First-principles data

| compound | space group | functional | remark | result | lab value |
|---|---|---|---|---|---|
| cinnabar HgTe | - | PBEsol, at 300 K with vibrations | - | volume at 300 K with vibrations by PBEsol 30.49 Å³ per atom | HgTe (F-43m): volume 33.50 Å³/atom (diffraction) |
| Ru4Pt4Sb | Cmmm, No. 65 | r²SCAN | - | net magnetic moment 0.00 μB/atom | - |
| Tl2HgSnSe4 | I-42m | HSE06+D3 | - | net magnetic moment 0.00 μB/atom | - |
| FeB | Cmcm | GGA-PBE | - | largest atomic moment 1.28 μB; magnetisation 0.00 T; size of the spin polarisation at Fermi level 0.0 %; lead of parallel spins over the best other order -1 meV per magnetic atom | FeB (Pnma): ordered moment 1.1 μB (for Fe, 4 K, magnetisation), saturation moment per atom 0.56 μB (extrapolated to 0 K) |
| Ca2Pd2In | C2/c | r²SCAN | - | density 5.91 g/cm³; energy above competing phases -42 meV/atom; cohesive energy 3.72 eV/atom; states at Fermi level 0.28 per eV per atom | - |
| Pr2Fe2O3Se2 | I4/mmm, No. 139 | r²SCAN | 4f moments left out | largest atomic moment 3.20 μB; magnetisation 0.00 T; lead of parallel spins over the best other order -22 meV per magnetic atom | - |
| Li2Mn2AlP3 | Imm2 | r2SCAN+rVV10 | - | volume 17.2 Å³/atom | - |
| MnNi4P | Pmn21, No. 31 | r²SCAN | - | density 7.85 g/cm³; energy above competing phases 80 meV/atom; cohesive energy 4.53 eV/atom; states at Fermi level 0.71 per eV per atom | - |